We ran GGA-PBEsol on Sc3AlN4 in R-3m and found that its volume is 10.5 Å³ per atom. When NaO4Cl in P42/nmc is calculated with MACE-MPA-0 (machine-learned potential), the volume is 14.8 Å³ per atom. Measurements on NaO4Cl (Cmcm) find a volume of 13.58 Å³/atom (diffraction).